First-principles data

Q: What does r2SCAN+rVV10 give for ScAgCd [I4mm] (remark: the magnetic order is undecided)?
A: The net spin moment is 0.00 μ_B/atom.

Q: What does DFT (r2SCAN) give for Li2Cu5Zn5 [P3m1]?
A: The formation enthalpy is -0.13 eV atom⁻¹.

Task: estimate the rev-vdW-DF2 result for tantalum(IV) sulfide [P21/m].
Answer: net spin moment 0.00 μ_B/atom

Task: estimate the DFT (r2SCAN) result for WTe9O30 [R-3].
Answer: formation enthalpy -1.06 eV atom⁻¹

Task: estimate the r2SCAN+rVV10 result for beryllium sulphide [P42/mnm].
Answer: bulk elastic modulus 91 GPa
As measured, BeS (F-43m) has a bulk modulus of 105 GPa.

Task: estimate the DFT (r2SCAN) result for LaAg8Sn4 [I4/mcm].
Answer: formation enthalpy -0.13 eV atom⁻¹

Q: What does DFT-PBEsol give for Y4ZrRh2N [C2/c]?
A: The net spin moment is 0.00 μ_B/atom.

Q: What does r2SCAN+rVV10 give for NbTeI [P31m]?
A: The ρ_calc is 6.55 g cm⁻³, the energy relative to the most stable decomposition products is 120 meV atom⁻¹ and the energy of cohesion is 4.08 eV atom⁻¹.

Task: estimate the r2SCAN+rVV10 result for HfAs2S2 [R-3m].
Answer: formation enthalpy -1.08 eV atom⁻¹

Q: What does r2SCAN+rVV10 give for the (101) surface of SrHfSnS4 [Pnma] (remark: perhaps lowered by a distortion)?
A: The γ_surf is 0.56 J/m^2.

Task: estimate the AMSET without the carriers' screening of phonons (r2SCAN's bands fitted to HSE06's, with spin-orbit coupling) result for mercurous tungstate [C2/c] (temperature: 600, bands: hse06, carriers: holes, doping: 19).
Answer: AMSET thermopower at 600 K for 10¹⁹ cm⁻³ hole doping 412 μV/K, AMSET power factor S²σ at optimal hole doping at 600 K 3.1 μW/(cm K²), (S²σ)_max for hole doping along the highest-PF axis (AMSET, T = 600 K) 5.8 μW/(cm K²), p-type power factor anisotropy at 600 K (AMSET, best-axis peak over worst-axis value at the same doping) 3.5 and maximum p-type thermoelectric figure of merit at 600 K (assumed κL) 0.17

Q: What does vdW-DF-cx give for SrSbF [P21/m]?
A: The formation enthalpy is -2.31 eV atom⁻¹.

Q: What does r2SCAN+rVV10 give for Tl2Hg5Te8 [I-4m2]?
A: The formation enthalpy is -0.15 eV atom⁻¹.

Q: What does DFT (r2SCAN) give for α-SnO [P4/nmm]?
A: The formation enthalpy is -1.36 eV atom⁻¹.
Experimentally, it has a formation enthalpy of -1.4818 eV/atom (romarchite).

Q: What does hybrid DFT (HSE06) give for magnesium germanium nitride [Pmc21] (temperature: 300)?
A: The component of the lattice thermal conductivity tensor along c at 300 K (DFT-HSE06, BTE) is 80.62 W/m-K.

Q: What does r2SCAN+U give for GaV3O6F2 [Pmm2]?
A: The volume per atom is 10.2 Å^3/atom.

Task: estimate the r2SCAN+U result for gadolinium cuprate [I4/mmm].
Answer: lowest Γ-point optical vibrational wavenumber 112 cm^-1

Q: What does r2SCAN+D4 give for Pt3Te [I4/mmm]?
A: The volume per atom is 19.3 Å^3/atom.

Q: What does DFT (r2SCAN) give for K2InGaSn4 [Cc] (temperature: 300)?
A: The κL,c(300 K) from DFT (r2SCAN) + phonon BTE is 1.13 W/m-K.

Q: What does a learned potential, on a structure that the potential relaxed and DFT didn't give for Ba3GaN3 [Pnma]?
A: The MLIP-relaxed volume (no DFT relaxation) is 21.28 Å^3/atom, the MLIP formation energy (MLIP-relaxed structure, no DFT relaxation) is -0.601 eV atom⁻¹ and the ΔE_MLIP vs. competing phases (MLIP-relaxed, not DFT-relaxed) is 46 meV atom⁻¹.

Q: What does r2SCAN+rVV10 give for PtGeTe [Pca21]?
A: The net spin moment is 0.00 μ_B/atom.

Task: estimate the DFT (r2SCAN) result for Ti3CdN [Pm-3m].
Answer: formation enthalpy -0.90 eV atom⁻¹

Task: estimate the DFT (r2SCAN) result for the chalcopyrite copper aluminium diselenide(101) surface [I-42d].
Answer: γ_surf 0.48 J/m^2

Q: What does r2SCAN+U give for TaVO4 [I41/a]?
A: The highest magnetic moment on any atom is 1.55 μ_B, the μ_0M_s is 0.35 T and the min(E_non-FM) − EFM is 1 meV per magnetic atom.

Q: What does the Bethe-Salpeter equation for an X-ray absorption spectrum (on r2SCAN's bands) give for α-krypton difluoride?
A: The X-ray absorption cross section at the first maximum of the fluorine K edge from the Bethe–Salpeter equation is 3.32 Mb.

Q: What does DFT (r2SCAN) give for PbTbF5 [P3m1]?
A: The ρ_calc is 7.23 g cm⁻³ and the energy relative to the most stable decomposition products is 116 meV atom⁻¹.

Q: What does DFT (r2SCAN) give for strontium gallate [Pnma]?
A: The ρ_calc is 6.28 g cm⁻³, the energy relative to the most stable decomposition products is 101 meV atom⁻¹ and the energy of cohesion is 5.05 eV atom⁻¹.

Task: estimate the DFT (r2SCAN) result for the Mg4Ta2WO12(10-17) surface [R-3].
Answer: ionization potential 7.11 eV

Q: What does r2SCAN+rVV10 give for AlVS4 [I222]?
A: The modulus of rigidity (G) is 11 GPa and the Young's modulus E is 27 GPa.

Q: What does DFT (r2SCAN) give for PdZnAs [F-43m]?
A: The volume per atom is 17.4 Å^3/atom.

Q: What does DFT (r2SCAN) give for Bi2GaO5 [C2/c]?
A: The modulus of rigidity (G) is 34 GPa and the Young's modulus E is 91 GPa.

Q: What does Boltzmann equation in PET-MAD, on a structure that the potential relaxed and DFT didn't give for bixbyite aluminum oxide [Ia-3] (temperature: 300, grain: 20)?
A: The direction-averaged κL for 20 nm grains at 300 K from the phonon BTE with an MLIP is 6.90 W/m-K.